crystal & symmetry & case & observed & functional & remark & result \\
\hline
CsK2MnS4 & I-42m, tetragonal & - & - & HSE06 & - & enthalpy of formation -0.8 eV per atom \\
ordered Cs0.5Li0.5O4Br0.5Cl0.5 & R3m, rhombohedral & - & - & MN12-SX & - & strong-absorption onset (α = 10 μm⁻¹) 7.000 eV; reflectance R at λ = 589 nm 5.553 %; 589 nm refractive index 1.617; k at 589 nm 0.000; 193 nm refractive index 1.832; k at 193 nm 0.011 \\
CdLa2MnO6 & R-3, rhombohedral & - & - & DD-RSH-CAM & - & maximum site-projected spin moment 2.977 μ_B \\
CsMnFeO6 & P312, trigonal & - & - & MS0 & - & net magnetization 0.4 μ_B/atom \\
ScInO3 & Pmn21, orthorhombic & using the YScO3 cell parameters & - & HSE06 & - & calculated band-gap energy 3.5 eV \\
ordered Hf0.125Ti0.875S & P-6m2, hexagonal & - & - & SCAN & doubtful: the average over energy may be far from the value at the Fermi level itself, and can even change the other way & DOS within ~0.4 eV of E_F 0.243 states/eV per atom \\
C6H8N2O2 & P21/c & at 8 GPa & - & OFR2 & - & calculated smallest direct gap 2.089 eV \\
C6F8O4 & P-1, triclinic & 1.5 GPa & - & vdW-DF3-opt2 & - & calculated band-gap energy 3.0 eV \\
ordered InP0.5As0.5 & Pm, monoclinic & (100) biaxial strain, ε = +1% & - & r²SCAN & - & atomic volume 27 Å³ per atom \\
C6Br4O6Ru2 & C2/m, monoclinic & +3.6% [100]/[010] shear strain & - & GAM & - & calculated band-gap energy 2.2 eV \\
pre-perovskite PbTiO3 & I4/m, tetragonal & - & a = 12.385, c = 3.82 Å (293 K, diffraction); PbTiO3 (P4mm): density = 7.9 g/cm³ (single crystal) & r²SCAN & - & unit-cell parameter a 12.47 Å; c-axis length 3.790 Å; density 6.832 g/cm^3; mean NN distance 1.919 Å; minimum first-shell coordination distance d_min of O 1.774 Å; longest O–neighbour distance in the first coordination sphere 1.957 Å \\
cubic SrVO3 & Pm-3m & - & volume = 11.35 Å³/atom (diffraction) & r²SCAN & - & atomic volume 11 Å³ per atom \\
trirutile-type NiTa2O6 & - & - & - & rSCAN & doubtful: it includes the strain energy of another functional's geometry & enthalpy of formation -2.7 eV per atom \\
Ti3Ag3Au & Cmmm & - & - & MACE-MPA-0 (machine-learned potential) & without LO-TO splitting & highest phonon wavenumber at q = 0 (without LO–TO splitting) 268 cm⁻¹ \\
C5H4N2O3S2 & P-1 & at 4 GPa & - & HISS & - & calculated band-gap energy 3.2 eV \\
GdPd2Si2 & I4/mmm, tetragonal & uniaxially strained by -3% along [001] & - & PBEsol+U & - & net magnetization 1.4 μ_B/atom \\
Cd2Zn2Se3Te & P3m1 & - & - & r²SCAN & - & enthalpy of formation -0.7 eV per atom \\
AlSBr & P3m1, trigonal & - & - & rev-vdW-DF2 & - & calculated band-gap energy 2.4 eV \\
C7H6N4S & P-1, triclinic & 0.5 GPa & - & PET-OMat-S+D3(BJ) (machine-learned potential) & - & wavenumber of the lowest-lying optical phonon at the Brillouin zone centre (negative if imaginary) 48.14 cm⁻¹ \\
Co2NiAl & Fm-3m, cubic & ε = +1.6% along [111], all other strain components zero & - & PBEsol & - & net magnetization 0.6 μ_B/atom \\
Ti3V3MoMn & R-3, rhombohedral & - & - & PBEsol & - & bulk modulus B 171 GPa \\
MoGa12 & Im-3 & - & - & PBEsol & - & enthalpy of formation -0.1 eV per atom \\
Co2FeGa & Fm-3m, cubic & - & - & r²SCAN & - & DOS within ~0.2 eV of E_F 0.398 states/eV per atom; Fermi-surface average of v_F 4.919 10⁵ m/s; spin polarisation in the vicinity of the Fermi level -7.70 %; Voigt–Reuss–Hill shear modulus 105.0 GPa; Hill Young's modulus E_H 268.4 GPa; C11 281.9 GPa \\
LuAl2Ga6 & P6/mmm & - & - & r2SCAN-L & - & enthalpy of formation 0.0 eV per atom \\
PtPd3Fe4 & I4/mmm, tetragonal & AFM, alternating (110) planes & - & r²SCAN & - & DOS within ~0.4 eV of E_F 0.766 states/eV per atom; maximum site-projected spin moment 3.165 μ_B \\
Hf2C & P-3m1 & on the lattice of Nb2C & - & LDA & - & DOS within ~0.2 eV of E_F 0.548 states/eV per atom; Fermi-surface average of v_F 3.400 10⁵ m/s \\
Sr2CuPd3P4 & P-4m2, tetragonal & - & - & PET-OMat-S (machine-learned potential) & - & enthalpy of formation -0.7 eV per atom \\
ScIn3S6 & R32, rhombohedral & R32-ordered, unlike-pair fraction 50% & - & r²SCAN & - & enthalpy of formation -1.1 eV per atom \\
Fe3Pt4Al & Pmmm & - & - & HISS & - & net magnetization 1.3 μ_B/atom \\
In5AlAs2P4 & P1 & +1% biaxial strain in the (010) plane & - & PET-OMAD-S+D3(BJ) (machine-learned potential) & - & atomic volume 25 Å³ per atom \\
C2H4FNS & P-1, triclinic & - & - & LDA & - & atomic volume 10 Å³ per atom \\
NiAs-type BeSe & - & - & - & PET-OMat-S+D3(BJ) (machine-learned potential) & - & atomic volume 14 Å³ per atom \\